DFT results

Within DFT (LDA), ordered ScSe0.2S0.8 (Immm, #71) is found to have a cell volume per atom of 17.0 Å3/atom. Within rVV10, V2Pt2Se7Te (P3m1, #156) (spins alternating (10-10) planes) is found to have a cell volume per atom of 22.6 Å3/atom. Within DFT-PBEsol, MgLa2TaO6 (R-3) is found to have a cell volume per atom of 12.5 Å3/atom. Within DFT-PBEsol, Hf2AlO5 (Cmcm, #63) is found to have a cell volume per atom of 12.3 Å3/atom. Within DFT-r2SCAN, ordered Zn0.375Cd0.625S (Pm, #6) is found to have a cell volume per atom of 23.1 Å3/atom. HfMnCoSn (F-43m, #216) was studied in r²SCAN+rVV10, where its cell volume per atom equals 14.7 Å3/atom. Within rVV10, C6H6AlIO2 (P-1) is found to have a cell volume per atom of 12.2 Å3/atom. KSbI4 (C2/m, #12) (-0.75% biaxial strain in the (100) plane) was studied in rev-vdW-DF2, where its cell volume per atom equals 42.3 Å3/atom. Experimentally, unstrained Na2SeO4 (Fddd) has a volume of 13.94 Å³/atom (diffraction). Within PET-OMat-S (machine-learned potential), Na2SeO4 (disodium selenate) (Cmcm, #63) (-1.5% uniaxial strain along [010]) is found to have a cell volume per atom of 14.4 Å3/atom. Within PET-OMat-S (machine-learned potential), HfPdCu (I4mm, #107) is found to have a cell volume per atom of 16.1 Å3/atom. Experimentally, unstrained Ta2VO6 (P42/mnm) has a volume of 11.05 Å³/atom (diffraction). Within DFT-r2SCAN, Ta2VO6 (P42/mnm) (+3% biaxial strain in the (001) plane) (remark: not the ground state) is found to have a cell volume per atom of 12.0 Å3/atom. Within DFT-r2SCAN, CMn2 (C2/m, #12) (spins up-down-up-down) (remark: doubtful) is found to have a cell volume per atom of 10.7 Å3/atom. Kr (krypton) (Im-3m, #229) was studied in rVV10 (remark: doubtful: two programs disagree under rVV10), where its cell volume per atom equals 43.1 Å3/atom. Within MACE-MPA-0 (machine-learned potential), MgCdZn2O4 (R3m) (+2% uniaxial strain along [0001]) is found to have a cell volume per atom of 13.5 Å3/atom. Ti6MoSb2 (P-62m) was studied in PET-OMat-S (machine-learned potential), where its cell volume per atom equals 18.2 Å3/atom. Ti4RuAu (P4/mmm) (+2.4% uniaxial strain along [001]) was studied in PET-OMat-S (machine-learned potential), where its cell volume per atom equals 16.4 Å3/atom. Experimentally, CaO (Fm-3m) has a volume of 13.97 Å³/atom (293 K, diffraction). B2 burnt lime was studied in rigid-ion Morse (force field), where its cell volume per atom equals 12.0 Å3/atom. Within DFT-r2SCAN, Si4CSn3 (Pmm2, #25) (+1% biaxial strain in the (001) plane) is found to have a cell volume per atom of 22.2 Å3/atom. Within DFT-PBEsol, In2ZnSiO4 (C2/m) (+1.5% biaxial strain in the (001) plane) is found to have a cell volume per atom of 12.3 Å3/atom. Within SevenNet-0 (machine-learned potential), PdNiCuSb (Pmmm, #47) is found to have a cell volume per atom of 14.9 Å3/atom. Ti6Cr7 (R-3m, #166) was studied in DFT-PBEsol, where its cell volume per atom equals 13.5 Å3/atom. Within MACE-MPA-0 (machine-learned potential), Hf4Mn2Fe3Co3 (P-1, #2) is found to have a cell volume per atom of 14.0 Å3/atom. Within DFT-HSE06, HgCd5S2Te4 (P3m1, #156) is found to have a cell volume per atom of 31.9 Å3/atom. Within DFT-PBEsol, B4NP2Sb (Pm, #6) is found to have a cell volume per atom of 11.6 Å3/atom.